At the DFT (r2SCAN) level, a (112)-oriented surface of Mg5Al2Te8 (I-4m2) shows a surface energy γ of 0.33 J/m2. At the r2SCAN+rVV10 level, tetragonal DyNbO4 shows an atomic volume of 12.2 Å^3/atom. According to DFT (r2SCAN), a (221)-oriented surface of monoclinic Gd2MoO6 has a surface energy γ of 0.89 J/m2. According to hybrid DFT (HSE06), Mg2Al4Ge5O18 (Cccm) has a calculated Eg of 5.75 eV. At the r2SCAN+U level, Ba2Cu(AsO4)2 (C2/m) shows a G of 22 GPa and a Young's modulus of 58 GPa. At the G0W0 with the Bethe-Salpeter equation (from r2SCAN) level, trirutile-type MgTa2O6 shows a calculated optical energy gap from BSE on top of G0W0 of 4.30 eV, a G0W0-BSE energy of the first direct exciton of 4.35 eV and a calculated exciton binding energy included in the optical gap of 0.55 eV. Measurements on it find a band gap of 4.28 eV (absorption edge in optical transmission). At the DFT (r2SCAN) level, a (131)-oriented surface of TaGa2 (Cmcm) shows a surface energy γ of 1.64 J/m2. At the a photodiode's simulation (drift-diffusion, with HSE06's gap and AMSET on r2SCAN's bands) level, Nb3SBr6Cl (Cm) (wavelength: 355, thickness: 2000, diameter: 50, bias: 3, gap: HSE06, bands: semilocal) shows a photodiode f_3dB of 0.17 GHz, a QE (λ = 355 nm) of 100 %, an efficiency-bandwidth product of 0.17 GHz and a photodiode saturation current density of 5.6 A/cm². At the strained cells' levels (r2SCAN, without spin-orbit coupling) level, In2Ga3As3S3 (P31m) (temperature: 900, bands: hse06, carriers: electrons, doping: 19) shows a conduction-band deformation potential of 1.9 eV. According to Boltzmann transport at a constant relaxation time (r2SCAN's bands fitted to HSE06's, with spin-orbit coupling), ordered Mg0.75Zn0.25Se (P-43m) (temperature: 900, bands: hse06, doping: 19) has a thermoelectric power from the band structure alone for 10¹⁹ holes/cm³ at 900 K of 539 μV/K, a hole inertial (conductivity) effective mass at 900 K for p = 10¹⁹ cm⁻³ of 1.35 m0, a Nv*K* for 10¹⁹ holes/cm³ at T = 900 K of 2.1, a maximum p-type power factor at 900 K (τ = 10 fs) of 54.6 μW/(cm K²), a maximum p-type power factor along the best axis at 900 K (τ = 10 fs) of 54.6 μW/(cm K²) and a p-type power factor anisotropy at 900 K (best-axis peak over worst-axis value at the same doping) of 1.0. At the DFT (r2SCAN) level, Ag2MnSiS4 (I-4) (remark: without LO-TO splitting) shows a highest-frequency Γ mode without LO–TO splitting of 492 cm-1. According to DFT (r2SCAN), MnCu3 (Pm-3m) has a G of 53 GPa and a Young's modulus of 142 GPa. According to G0W0@PBEsol, Fe5GaGe2 (I4/mmm) has an electron lifetime at 2 eV (G0W0 on PBEsol) of 2.2 fs, an electron IMFP at 2 eV from PBEsol-based G0W0 of 0.9 nm, an electron IMFP at 5 eV from PBEsol-based G0W0 of 1.1 nm, a G0W0/PBEsol hot-hole lifetime at 2 eV of 2.9 fs, a hole IMFP at 2 eV from PBEsol-based G0W0 of 0.4 nm and a majority-to-minority electron IMFP ratio λ↑/λ↓ at 2 eV from G₀W₀ with a PBEsol starting point of 12.6. According to DFT (r2SCAN), a (111)-oriented surface of Hf2N (P4_2/mnm) has an E_vac − EF of 4.06 eV. According to DFT (r2SCAN), SrAl9ZrO15(BO3) (P6_3) has a κ_lat along the a axis at room temperature from the phonon Boltzmann equation in r2SCAN of 5.99 W m⁻¹ K⁻¹, a b-axis lattice thermal conductivity at room temperature from the Boltzmann transport equation with r2SCAN of 5.99 W m⁻¹ K⁻¹, a lattice thermal conductivity along [001] at room temperature obtained by solving the BTE with r2SCAN force constants of 9.34 W m⁻¹ K⁻¹, a phonon mean free path at 50% cumulative lattice thermal conductivity at room temperature (BTE, r2SCAN) of 55.9 nm, an average lattice thermal conductivity κL at room temperature without isotope scattering (Boltzmann transport equation, r2SCAN) of 7.23 W m⁻¹ K⁻¹ and a four-phonon scattering rate of heat-carrying phonons normalized to their total rate at room temperature (Boltzmann equation, r2SCAN functional) of 4.1 %. According to r2SCAN+U+rVV10, NiRuF6 (R-3) has a formation energy of -2.10 eV per atom.